First-principles data

| crystal | symmetry | case | theory | remark | result | measured |
|---|---|---|---|---|---|---|
| LiCN4H2O | P-1 | ultrathin sheet, number of layers: 2 | HSE06+D3 | - | ionization potential (IP) 6.5 eV | - |
| cesium gold phosphide CsAu2P | Cmcm | - | DFT-PBEsol | - | reciprocal of the direction-averaged inverse hole effective mass 0.567 mₑ | - |
| As2GaIn5Sb4 | Pm | neutral As-on-Sb antisite (site 1 of 4), 24-atom simulation cell | DFT-HSE06 | - | DOS near E_F (about ±0.4 eV) 0.409 states/eV per atom | - |
| I6Li2Se | R-3 | - | r²SCAN+D3(BJ) | - | reciprocal of the direction-averaged inverse hole effective mass 0.795 mₑ | - |
| intermetallic CaGa4 | P-1 | neutral Ga vacancy (site 2 of 2), 25-atom cell, Ga-rich growth conditions | DFT-HSE06 | doubtful: it includes the strain energy of another functional's geometry | formation energy E_f 0.8 eV | - |
| strontium hafnium aluminum oxide Sr3HfAl2O9 | P-3m1 | neutral Sr vacancy (site 1 of 2), relative to the pure elements, supercell of 45 atoms | DFT-HSE06 | doubtful: it includes the strain energy of another functional's geometry | formation energy E_f 10.8 eV | - |
| magnesium scandium tungsten oxide Mg2ScWO6 | R3 | Li incorporated on the Mg sublattice (site 2 of 2), site fraction 1/8 | DFT-HSE06 | doubtful: the cells may be in different spin or electronic states, so their differences needn't come from the stated change | DOS near E_F (about ±0.4 eV) 0.309 states/eV per atom | - |
| strontium copper oxide SrCu2O3 | Pmmn | As incorporated on the O sublattice (6-fold site), site fraction 1/24 | DFT-HSE06 | doubtful: it includes the strain energy of another functional's geometry | ΔE_sub 5.5 eV | - |
| rubidium strontium antimonide RbSrSb | P4/nmm | - | DFT-PBEsol | - | heat of formation -0.8 eV atom⁻¹ | - |
| intermetallic La6AuAg | C2/m | - | DFT-HSE06 | - | DOS near E_F (about ±0.4 eV) 1.174 states/eV per atom | - |
| BaCuSi2O6 | I4/mmm | neutral Cu-on-Si antisite, 40-atom cell | DFT-PBEsol | - | net μ_spin per cell 1 μB; maximum spin magnetic moment on a single atom 0.439 μB | - |
| gallium nitride GaN | P-6m2 | - | r²SCAN+rVV10 | - | cell volume per atom 13 Å^3/atom | GaN (P63mc): volume = 11.52 Å³/atom (diffraction) |
| RbSbTe2 | R3m | - | DFT-PBEsol | - | heat of formation -0.5 eV atom⁻¹ | - |
| I2S2Ti | C2/m | neutral Ti-on-I antisite, 30-atom simulation cell | r²SCAN+D3(BJ) | - | mean radial displacement of the defect's first coordination shell (positive outward) 0.322 Å; maximum displacement of a host atom from its unrelaxed position 2.438 Å | - |
| V4ZnC2S | P-6m2 | (11-20) surface, 7.5 Å film | DFT-r2SCAN | - | mean nearest-neighbour distance 2.078 Å; slab thickness between the outermost nuclei 7.167 Å; shortest interatomic distance 1.892 Å | - |
| barium lanthanum antimonide BaLaSb | I4/mmm | - | DFT-r2SCAN | - | cell volume per atom 39 Å^3/atom | - |